Computed values

* Ca3PbSe4 [Pmmm, no. 47]: strained cells' stresses (r2SCAN+rVV10) longitudinal modulus, as AMSET was given it 99 GPa
* Y4NiS3 [P2/c]: anisotropic Eliashberg theory in r2SCAN superconducting temperature by anisotropic Eliashberg theory in r2SCAN, with any correction for spin-orbit coupling 0.0 K
* La3RuAg [Pnma, no. 62]: isotropic Eliashberg theory in r2SCAN superconducting temperature by isotropic Eliashberg theory in r2SCAN, with any correction for spin-orbit coupling 2.5 K
* Ca6HfS8 [Fm-3m]: an optimally tuned hybrid with spin-orbit coupling theoretical band gap 4.05 eV
* Cs3MnH5 [I4/mcm, no. 140]: r2SCAN energy of formation -0.26 eV/atom
* Sn2Sb2Se5 [Pnma, no. 62]: HSE06 net moment 0.00 μB/atom
* Nb3Sb2Te5 [I-43m, no. 217]: r2SCAN, Reuss's bound at 300 K Reuss bulk modulus at 300 K by r2SCAN 94.9 GPa
* rock-salt lanthanum monosulfide [Fm-3m, no. 225]: r2SCAN energy of formation -2.44 eV/atom; vs observed: formation enthalpy -456 kJ/mol (298 K)
* InWO4 [C2/m, no. 12]: r2SCAN net moment 0.00 μB/atom
* petzite (Ag3AuTe2): HSE06 theoretical least direct gap 0.59 eV; vs observed: band gap 0.58 eV (cubic petzite, powder, 300 K, UV-Vis-NIR diffuse reflectance)
* ZnAlPSe [R3m, no. 160]: HSE06 complexity factor of the holes in HSE06 1.2, hole mass in HSE06, in the lightest direction 0.61 mₑ, hole mass in HSE06, in the heaviest direction 0.98 mₑ, least vertical distance from the holes' band to the next, near its edge, in HSE06 0.04 eV, assured complexity factor of the holes in HSE06 1.2, assured density-of-states mass of the holes in HSE06 0.78 mₑ
* Li5Ni3N3 [P-62m, no. 189]: phonons alone in PBEsol, at 300 K mean free path of electrons at 300 K 35.3 nm
* KNa2P [Pmmn, no. 59]: HSE06 theoretical band gap 0.94 eV
* Sc3Mg4Al [Immm, no. 71]: r2SCAN bulk modulus 53 GPa
* AlGeO3 [P-31m, no. 162], gap: G0W0: the Bethe-Salpeter equation (on r2SCAN's bands, from G0W0's gap) theoretical photon energy of the first bright exciton (counted from G0W0's gap) 5.73 eV
* NdSb3Te6 [P21/m, no. 11]: HSE06+D3 (remark: 4f levels left out) theoretical band gap 0.65 eV
* osmium tetraphosphide (OsP4) [C2221, no. 20]: r2SCAN bulk modulus 172 GPa
* Rb3ScNb2O8 [P-3m1]: r2SCAN net moment 0.00 μB/atom
* PrFeGe3 [I4mm, no. 107]: Meep, on r2SCAN wire-grid extinction ratio at 365 nm 36.5 dB, wire-grid transmittance at 365 nm 65 %
* SrSi6N8 [Imm2, no. 44], (301) facet: r2SCAN surface energy 2.25 J/m2
* α2-Ti3Ga: r2SCAN root-mean-square Fermi velocity 2.52 10⁵ m/s, plasma frequency along a 1.96 eV, plasma frequency along b 1.96 eV, plasma frequency along c 3.16 eV
* Ca2Ga6O11 [Pnnm]: PBE0 electronic permittivity 3.25, lowest optical vibration at Γ 36 cm⁻¹, highest vibration at Γ, with the longitudinal shift 835 cm⁻¹
* sodium zinc orthosilicate (Na2ZnSiO4) [Pc, no. 7]: r2SCAN+rVV10 static permittivity 5.7
* KIrS2 [R-3m, no. 166]: HSE06 theoretical band gap 2.34 eV
* AcNiZn2 [Cmcm, no. 63]: r2SCAN, from the optical spectrum plasma energy of the free electrons 4.13 eV
* PbDy2Te4 [P2/m, no. 10]: r2SCAN energy of formation -1.32 eV/atom
* ErFe6Ge6 [P6/mmm, no. 191], (10-11) facet: r2SCAN surface energy 1.42 J/m2
* Ta5W2 [R-3m]: Eliashberg theory (on r2SCAN's linear response, with PBEsol's spin-orbit correction) coherence length without defects in r2SCAN, with any correction for spin-orbit coupling 219 nm, product of λ and the phonons' mean square energy 153.2 meV², logarithmic mean energy of the phonons that couple in r2SCAN, with any correction for spin-orbit coupling 14.5 meV
* BiGaTeO6 [P312, no. 149]: PBEsol (remark: without LO-TO splitting) top optical phonon 676 cm-1
* Li2Sn2Se3 [C2/m, no. 12]: r2SCAN's bands fitted to HSE06's (with spin-orbit coupling) band gap of the bands used, in HSE06 with spin-orbit coupling 0.41 eV
* BaPr2NiO5 [Immm, no. 71], element: Ba: harmonic phonons (r2SCAN+U, with PBEsol+U's Born charges) lowest optical phonon at Γ (negative if imaginary) by r2SCAN+U 16 cm⁻¹, highest phonon at Γ without the LO shift by r2SCAN+U 678 cm⁻¹, lowest phonon among the waves that double the cell (negative if imaginary) by r2SCAN+U 8 cm⁻¹, most imaginary phonon (negative, or 0 if there is none) by r2SCAN+U 0 cm⁻¹, top of the phonon spectrum by r2SCAN+U 706 cm⁻¹, mean phonon frequency by r2SCAN+U 262 cm⁻¹
* Ta2Mo2C3 [C2/m, no. 12]: r2SCAN phonon-limited resistivity at 300 K 47.3 μΩ cm